Computed values

With B3LYP+D3(BJ), we obtain for Al<sub>5</sub>In<sub>3</sub>Sb<sub>8</sub> [Cm] (biaxial ε<sub>∥</sub> = +3%, (010) plane) a calculated smallest direct gap of 1.151 eV. Calculations on SnMgO<sub>2</sub> [R-3m] with DFT-PBE (remark: doubtful: the gap is so narrow that the bands may be crossed or inverted) yield a calculated smallest direct gap of 1.378 eV. With HSE06@PBE, we obtain for TlAlO2 [Fd-3m] a calculated smallest direct gap of 3.754 eV. With DFT-PBEsol, we obtain for rhombohedral indium oxide ((0001)-plane biaxial strain: +2%, cell clamped out of plane) a calculated smallest direct gap of 0.971 eV. Measurements on unstrained In2O3 (cubic bixbyite, Ia-3) find a band gap of 2.9 eV. With PBE+D3(BJ), we obtain for ZrHfS<sub>4</sub> [P-3m1] (-3% uniaxial strain parallel to [1-100]) a calculated smallest direct gap of 1.331 eV. With HSE06@PBE, we obtain for ZrCaO<sub>2</sub>I<sub>2</sub> [P4mm] (at a pressure of 0.5 GPa) a calculated smallest direct gap of 3.613 eV. Calculations on zinc metasilicate (ZnSiO<sub>3</sub>) [C2/m] with PBE+D3(BJ) yield a calculated smallest direct gap of 2.735 eV. With HSEsol, we obtain for Al<sub>4</sub>ScBN<sub>6</sub> [P3m1] (at a pressure of 4.5 GPa) a calculated smallest direct gap of 3.526 eV. Calculations on In<sub>2</sub>AgNaS<sub>4</sub> [C2/m] (at a pressure of 2 GPa) with HSE06@PBE yield a calculated smallest direct gap of 2.139 eV. With DFT-PBEsol, we obtain for NbTaLi<sub>2</sub>O<sub>6</sub> [R3] a calculated smallest direct gap of 3.536 eV. Calculations on beta-AlGaO<sub>3</sub> (shear strain of +1.8% between the [001] and [010] directions) with GLLB-SC yield a calculated smallest direct gap of 5.932 eV. Measurements on AlGaO3 (alloy, R-3c) find a band gap of 6.45 eV (film, XPS energy-loss onset). Calculations on Mo<sub>2</sub>W<sub>2</sub>Se<sub>5</sub>Te<sub>3</sub> [P3m1] (shear strain of +2.4% between the [11-20] and [1-100] directions) with HSE06@PBE yield a calculated smallest direct gap of 1.624 eV.